Calculated properties

According to DFT (r2SCAN), Ba$_3$Sn$_2$S$_7$ (I4/mmm, #139) has a computed electronic band gap of 0.00 eV.
According to DFT-PBEsol, TiAl3 (P4/mmm) has a computed electronic band gap of 0.00 eV. Measurements on TiAl3 (phase not stated) find a band gap of 0 eV (metallic, no gap).
According to DSH, Hg$_3$PI$_3$ (Pm, #6) has a computed electronic band gap of 1.93 eV.
According to hybrid DFT (HSE06), NaAg$_3$HfS$_4$ (P-43m, #215) has a computed electronic band gap of 2.40 eV.
At the DFT (r2SCAN) level, GaAl$_2$BP$_4$ (R3m, #160) shows a computed electronic band gap of 1.27 eV.
At the DD-PBE0+SOC level, SrV$_2$O$_6$ (C2/m, #12) shows a computed electronic band gap of 5.71 eV.
At the hybrid DFT (HSE06) level, NiAs-type AlAs shows a computed electronic band gap of 0.00 eV. Measurements on AlAs (F-43m) find a band gap of 2.16 eV (approximate).
At the DFT-PBEsol level, ordered Ta$_3$Mo$_{0.5}$W$_{1.5}$ (Amm2, #38) shows a computed electronic band gap of 0.00 eV.
At the DFT-PBEsol level, RbAg$_2$AuS$_2$ (C2/m, #12) ((010) plane strained biaxially by +1.6%) shows a computed electronic band gap of 1.52 eV.
At the hybrid DFT (HSE06) level, ordered Mg$_{0.2}$Zn$_{0.8}$Se$_{0.2}$Te$_{0.8}$ (Imm2, #44) shows a computed electronic band gap of 2.26 eV.
At the HSEsol level, ordered Hf$_{0.5}$Zr$_{0.25}$Ti$_{0.25}$O$_2$ (Cmm2, #35) shows a computed electronic band gap of 4.35 eV.
According to DFT-PBEsol, ordered CdS$_{0.8}$Se$_{0.2}$ (Cm, #8) has a computed electronic band gap of 0.84 eV.
At the hybrid DFT (HSE06) level, Ba$_2$Sc$_2$P$_2$C (I4/mmm, #139) (cell parameters taken from Ba$_2$Sc$_2$P$_2$O) shows a computed electronic band gap of 0.00 eV.
At the r²SCAN0 level, Cd2Hg3STe4 (R3m) shows a computed electronic band gap of 0.97 eV.
According to WC, TaNO (I41md) (+1.5% biaxial strain in the (001) plane, other dimensions held) has a computed electronic band gap of 1.46 eV. When unstrained TaNO (P21/c) is measured, the band gap is 2.4 eV (powder, diffuse reflectance).
According to HISS, In$_6$P$_5$As (C222, #21) has a computed electronic band gap of 1.54 eV.
At the BEEF-vdW level, Ta$_2$NbC$_3$ (P4/nmm, #129) shows a computed electronic band gap of 0.00 eV.
At the DFT (r2SCAN) level, TaMo$_2$W$_3$ (P4/mmm, #123) shows a computed electronic band gap of 0.00 eV.
At the mBJ level, ordered AlAs$_{0.2}$Sb$_{0.8}$ (Imm2, #44) shows a computed electronic band gap of 1.59 eV.
According to DFT (LDA), BiIn$_2$SbTe$_6$ (Pm, #6) ((001) plane strained biaxially by -1.5%) has a computed electronic band gap of 0.00 eV.
According to DFT (r2SCAN), NbTiCN (R3m, #160) has a computed electronic band gap of 0.00 eV.
According to DFT-PBEsol, Rb2CaClI3 (Immm) has a computed electronic band gap of 3.85 eV.
According to optPBE-vdW, ordered Cd$_{0.2}$Hg$_{0.2}$Zn$_{0.6}$S$_{0.6}$Te$_{0.4}$ (Cm, #8) (remark: doubtful: the gap is so narrow that the bands may be crossed or inverted) has a computed electronic band gap of 0.12 eV.
According to hybrid DFT (HSE06), BaSr3H4As4 (Imm2) has a computed electronic band gap of 1.71 eV.